| compound | symmetry | case | measured | method | volume [Å³/atom] |
|---|---|---|---|---|---|
| tetragonal WSi2 | I4/mmm | -2% uniaxial strain along [001] | unstrained WSi2 (I4/mmm): volume 13.48 Å³/atom (diffraction) | PET-OMat-S (machine-learned potential) | 13.5 |
| LiAs (lithium monoarsenide) | P4/mmm | - | LiAs (P21/c): volume 18.01 Å³/atom (diffraction) | PBE | 16.3 |
| BaSnP2O8 | C2/m | ε_[010] = -1.5%, uniaxial | unstrained BaSnP2O8 (C2/m): volume 14.13 Å³/atom (293 K, diffraction) | PBE | 14.7 |
| NbFeCoSi | F-43m | ε_[110] = +3%, uniaxial | - | PBEsol | 12.3 |